Calculated properties

Ni$_{4}$Zn$_{3}$Si$_{3}$ (Pm, no. 6) / LDA / formation energy: -0.40 eV/atom
willemite-II silicon nitride (I$\bar{4}$3d, no. 220), +3% strain along the [001] axis, no transverse cell relaxation / GFN1-xTB (tight binding) / electron effective mass: 0.77 m_e [expt.: Si3N4 (amorphous): electron mass = 0.5 m_e (film, approximate value)]
magnesium tin nitride (MgSnN$_{2}$) (R3m, no. 160), (11$\bar{2}$0)-plane biaxial strain: +3% / HSEsol / calculated band gap: 0.36 eV [expt.: unstrained MgSnN2 (alloy, Fm-3m): band gap = 2.3 eV]
GeSi$_{3}$O$_{8}$ (P3m1, no. 156) / r2SCAN / calculated band gap: 5.48 eV
YInSc$_{2}$O$_{6}$ (R32, no. 155), at 8 gigapascals / PET-OMat-S (machine-learned potential) / volume: 12.1 Å³/atom
TiSnS$_{4}$ (P2/m, no. 10) / rVV10 / formation energy: -0.90 eV/atom
SnHgSeTe, 2D slab / PBEsol / calculated band gap: 0.95 eV
CoZnO$_{2}$ (P3m1, no. 156), (0001)-plane biaxial strain: +1.5% / rigid-ion Morse (force field) (remark: not the ground state) / energy relative to the unstrained cell: 2.496 meV/atom / mean in-plane stress, positive in tension: 2.164 GPa
SnGeO$_{4}$ (Cmmm, no. 65), (001)-plane biaxial strain: +1% / PBEsol+D3(BJ) (remark: without LO-TO splitting) / highest zone-center phonon: 761 cm-1
ScBiSb$_{2}$Te$_{6}$, 2D slab, under an in-plane biaxial strain of +1.5% / PBEsol (remark: doubtful) / electron affinity: 4.16 eV
NaIO$_{2}$H$_{2}$ (Cmcm, no. 63) / LAK (remark: doubtful: it includes the strain energy of another functional's geometry) / formation energy: -0.26 eV/atom
B$_{6}$N$_{5}$P (Cm, no. 8), (001)-plane biaxial strain: +1.6% / rev-vdW-DF2 / longest distance from B to its first shell of neighbours: 1.503 Å / strain normal to the (001) plane: -3.791 %
Ge$_{2}$ZrHfO$_{6}$ (P4/mmm, no. 123) / r2SCAN (remark: doubtful) / electron effective mass: 0.30 m_e
Mg$_{2}$MnZnO$_{4}$ (P4mm, no. 99) / SevenNet-l3i5 (machine-learned potential) (remark: not the ground state) / lowest optical phonon at the zone centre (negative if imaginary): 106.7 cm⁻¹
In$_{2}$AsSb (R3m, no. 160) / PBEsol / density: 5.636 g/cm³ / mean distance to the nearest neighbour: 2.699 Å / lattice constant a: 4.461 Å / lattice constant c: 43.74 Å / mean distance from the In site to its 4 nearest neighbours: 2.734 Å
Pt$_{2}$SSe$_{3}$ (P2$_{1}$/m, no. 11), uniaxial strain ∥ [001]: -1% / PBE+D3(BJ) / lattice constant a: 4.846 Å / lattice constant b: 7.458 Å / lattice constant c: 6.382 Å / density: 9.492 g/cm³ / mean distance to the nearest neighbour: 2.457 Å / shortest distance from Pt to its first shell of neighbours: 2.403 Å
cobalt mononitride (CoN) (F$\bar{4}$3m, no. 216), uniaxial strain ∥ [111]: -3.6% / LDA / volume: 9.0 Å³/atom
SnSiC$_{2}$ (P6$_{3}$mc, no. 186) / SevenNet-l3i5 (machine-learned potential) (remark: without LO-TO splitting) / highest zone-center phonon: 863 cm-1
TiSi$_{7}$C$_{8}$ (P3m1, no. 156), (0001)-plane biaxial strain: -1.5% / LDA / electron effective mass: 1.35 m_e
In3GaN4 (P3m1) / GFN1-xTB (tight binding) / volume: 16.1 Å³/atom
WMoO$_{6}$ (Amm2, no. 38), at 3 gigapascals / GLLB-SC / calculated band gap: 2.86 eV
Hf$_{2}$ZrSiO$_{8}$ (Pmm2, no. 25) / PBE / calculated smallest direct gap: 1.651 eV
W$_{4}$S$_{3}$Se$_{5}$ (Cm, no. 8), Cm-ordered, unlike-pair fraction 50% / r2SCAN+D3(BJ) / formation energy: -0.75 eV/atom
Pb4HfZrSn2O12 (Amm2), +1% biaxial strain in the (100) plane / PBEsol (remark: doubtful) / electron effective mass: 0.35 m_e